Computed values

compound, symmetry, functional, remark, result, observed
Tl9YTe6, I4/m, r²SCAN+rVV10, -, "theoretical smallest direct band-gap energy E_g,dir 0.96 eV; theoretical fundamental gap including spin–orbit effects 0.46 eV", -
LiTlInCl6, "P312, #149", hybrid DFT (HSE06), -, "theoretical smallest direct band-gap energy E_g,dir 0.82 eV", -
C13H9F2NO, "P-1, #2", hybrid DFT (HSE06), -, "theoretical smallest direct band-gap energy E_g,dir 4.17 eV; theoretical fundamental gap including spin–orbit effects 4.09 eV", -
YSI, Pmmn, r²SCAN+rVV10, -, "theoretical smallest direct band-gap energy E_g,dir 2.98 eV; theoretical fundamental gap including spin–orbit effects 2.81 eV", -
NiInHfS3, P-1, hybrid DFT (HSE06), -, "theoretical smallest direct band-gap energy E_g,dir 1.30 eV", -
sulfuric acid (H2SO4), "P21/c, #14", hybrid DFT (HSE06), -, "theoretical smallest direct band-gap energy E_g,dir 8.44 eV; theoretical fundamental gap including spin–orbit effects 8.39 eV", -
wolframite-type scandium tantalate, -, hybrid DFT (HSE06), -, "theoretical smallest direct band-gap energy E_g,dir 5.83 eV; theoretical fundamental gap including spin–orbit effects 5.82 eV; theoretical direct gap E_g,dir with spin-orbit coupling included 5.82 eV", -
YOS, "Cmce, #64", hybrid DFT (HSE06), -, "theoretical smallest direct band-gap energy E_g,dir 3.08 eV; theoretical fundamental gap including spin–orbit effects 2.17 eV", -
Hf2ZrS6, "C2/m, #12", hybrid DFT (HSE06), -, "theoretical smallest direct band-gap energy E_g,dir 1.83 eV; theoretical fundamental gap including spin–orbit effects 1.68 eV; theoretical direct gap E_g,dir with spin-orbit coupling included 1.81 eV", -
Fe2NbBr8, C2/m, hybrid DFT (HSE06), -, "theoretical smallest direct band-gap energy E_g,dir 1.57 eV", -
C12H10Br2O3, "P-1, #2", hybrid DFT (HSE06), -, "theoretical smallest direct band-gap energy E_g,dir 4.24 eV; theoretical fundamental gap including spin–orbit effects 4.19 eV", -
MnF5, P21, hybrid DFT (HSE06), -, "theoretical smallest direct band-gap energy E_g,dir 2.19 eV", -
zinc oxide (ZnO), "R3m, #160", hybrid DFT (HSE06), -, "theoretical smallest direct band-gap energy E_g,dir 2.46 eV; theoretical fundamental gap including spin–orbit effects 2.43 eV", "ZnO (hexagonal): band gap = 3.3 eV (4 K, direct); ZnO (wurtzite, P63mc): band gap = 3.38 eV"
K2MnSi4O10, "P-1, #2", r²SCAN+U, -, "theoretical smallest direct band-gap energy E_g,dir 3.14 eV", -
RhAsSe, "P213, #198", hybrid DFT (HSE06), -, "theoretical smallest direct band-gap energy E_g,dir 1.95 eV; theoretical fundamental gap including spin–orbit effects 1.49 eV", -
RbCaTmBr6, P-31c, hybrid DFT (HSE06), 4f levels left out, "theoretical smallest direct band-gap energy E_g,dir 6.06 eV", -
K3TbSi2O7, "P63/mcm, #193", hybrid DFT (HSE06), 4f levels left out, "theoretical smallest direct band-gap energy E_g,dir 5.30 eV", -
C2H6N4S, "C2/c, #15", hybrid DFT (HSE06), -, "theoretical smallest direct band-gap energy E_g,dir 4.32 eV; theoretical fundamental gap including spin–orbit effects 4.23 eV", -
Be2Ge2As3P, "C2, #5", hybrid DFT (HSE06), -, "theoretical smallest direct band-gap energy E_g,dir 1.70 eV; theoretical fundamental gap including spin–orbit effects 1.25 eV", -
Tl2Ag2PdO6, C2/m, hybrid DFT (HSE06), -, "theoretical smallest direct band-gap energy E_g,dir 1.43 eV; theoretical fundamental gap including spin–orbit effects 1.35 eV; theoretical direct gap E_g,dir with spin-orbit coupling included 1.42 eV", -
CsMgZnCl5, "C2/c, #15", hybrid DFT (HSE06), -, "theoretical smallest direct band-gap energy E_g,dir 5.85 eV; theoretical fundamental gap including spin–orbit effects 5.83 eV", -
lithium barium phosphate (LiBaPO4), "P63, #173", hybrid DFT (HSE06), -, "theoretical smallest direct band-gap energy E_g,dir 6.63 eV; theoretical fundamental gap including spin–orbit effects 6.47 eV", -
LaCuBr4, "C2/c, #15", hybrid DFT (HSE06), -, "theoretical smallest direct band-gap energy E_g,dir 3.98 eV; theoretical fundamental gap including spin–orbit effects 3.87 eV", -
magnesium indium sulfide (MgIn2S4), "P4122, #91", hybrid DFT (HSE06), -, "theoretical smallest direct band-gap energy E_g,dir 2.17 eV; theoretical fundamental gap including spin–orbit effects 2.05 eV", -